First-principles data

DFT (r2SCAN) predicts that tetragonal indium vanadium oxide InVO4 (1 0 0) (space group I4_1/amd, tetragonal) has an ionization energy of 8.05 eV. r2SCAN+U predicts that the (10-11) surface of Li2MnSn3O8 (space group R-3m) has an ionization energy of 4.89 eV. DFT (r2SCAN) gives orthorhombic ClF5 (0 1 0) (space group Pnma, orthorhombic) an ionization energy of 9.66 eV. r2SCAN+U gives the (10-12) surface of Ca2VO3 (space group P-3m1) an ionization energy of 1.96 eV. DFT (r2SCAN) predicts that monoclinic lithium mercury oxide Li4Hg2O3 (1 1 1) (space group C2/m, monoclinic) has an ionization energy of 4.81 eV. r2SCAN+rVV10 predicts that low clinoenstatite MgSiO3 (1 1 0) has an ionization energy of 7.23 eV. DFT (r2SCAN) gives monoclinic BaSbTe3 (0 1 0) (space group P2_1/c, monoclinic) an ionization energy of 5.11 eV. DFT (r2SCAN) gives orthorhombic sodium iron arsenide Na3FeAs2 (0 1 0) (space group Ibam, orthorhombic) an ionization energy of 2.51 eV. DFT (r2SCAN) gives orthorhombic TiP2Se6 (0 1 0) (space group Fdd2, orthorhombic) an ionization energy of 6.19 eV. DFT (r2SCAN) gives orthorhombic barium lutetium sulfide BaLu2S4 (1 0 0) (space group Pnma, orthorhombic) an ionization energy of 4.63 eV. DFT (r2SCAN) predicts that the (110) surface of Ge3N4 (space group I-43d) has an ionization energy of 5.78 eV. r2SCAN+rVV10 predicts that trigonal strontium cadmium antimonide SrCd2Sb2 (01-11) (space group P-3m1, trigonal) has an ionization energy of 3.99 eV. DFT (r2SCAN) predicts that rhombohedral LiAsF6 (01-12) (space group R-3, rhombohedral) has an ionization energy of 10.68 eV. DFT (r2SCAN) predicts that tetragonal gold gallium telluride AuGaTe2 (0 0 1) (space group I-42m, tetragonal) has an ionization energy of 5.49 eV. r2SCAN+rVV10 predicts that wurtzite CdTe (10-10) (space group P6_3mc, hexagonal) has an ionization energy of 5.54 eV. In the lab, CdTe (F-43m) shows an ionisation energy of 5.8 eV. DFT (r2SCAN) gives orthorhombic KCN (0 1 0) (space group Pmmn, orthorhombic) an ionization energy of 6.54 eV. r2SCAN+rVV10 predicts that tetragonal strontium tin selenide SrSnSe2 (1 1 0) (space group P4/mmm, tetragonal) has an ionization energy of 3.68 eV. r2SCAN+rVV10 gives the (100) surface of wurtzite-derived Mg2SbN3 (space group Cmc21) an ionization energy of 5.07 eV. r2SCAN+U predicts that alpha-Fe2O3 (01-12) (space group R-3c, rhombohedral) has an ionization energy of 6.10 eV. Measurements on Fe2O3 (hematite (alpha, corundum type), R-3c) find an ionisation energy of 6.6 eV (film, photoelectron spectroscopy). DFT (r2SCAN) predicts that rhombohedral rhodium sulfide Rh2S3 (01-12) (space group R-3c, rhombohedral) has an ionization energy of 5.52 eV. DFT (r2SCAN) predicts that orthorhombic perovskite ScAlO3 (0 0 1) has an ionization energy of 7.08 eV. r2SCAN+rVV10 predicts that the (110) surface of MgB4O7 (space group Cmcm) has an ionization energy of 7.01 eV. DFT (r2SCAN) gives monoclinic sodium molybdenum nitride Na3MoN3 (1 1 -1) (space group C2/m, monoclinic) an ionization energy of 3.54 eV. r2SCAN+rVV10 gives triclinic ReSeS (1 0 0) (space group P-1, triclinic) an ionization energy of 5.51 eV. r2SCAN+rVV10 predicts that triclinic Re3HSe4 (0 0 1) (space group P-1, triclinic) has an ionization energy of 5.86 eV. DFT (r2SCAN) predicts that trigonal Na3PbTi2(CN2)6 (11-20) (space group P-31m, trigonal) has an ionization energy of 4.25 eV. DFT (r2SCAN) gives orthorhombic magnesium niobium nitride Mg2NbN3 (1 3 0) (space group Imm2, orthorhombic) an ionization energy of 4.59 eV. r2SCAN+U gives trigonal aluminum chromium oxide Al3CrO6 (0001) (space group P-31c, trigonal) an ionization energy of 5.88 eV. r2SCAN+rVV10 gives monoclinic BNO4 (0 0 1) (space group P2_1, monoclinic) an ionization energy of 8.65 eV. DFT (r2SCAN) gives tetragonal zirconium oxide ZrO2 (1 1 0) (space group I4/m, tetragonal) an ionization energy of 7.78 eV. r2SCAN+rVV10 gives rhombohedral BSe (0001) (space group R-3m, rhombohedral) an ionization energy of 5.43 eV. DFT (r2SCAN) gives orthorhombic Ca2SiO4 (1 0 1) (space group Pbam, orthorhombic) an ionization energy of 4.28 eV.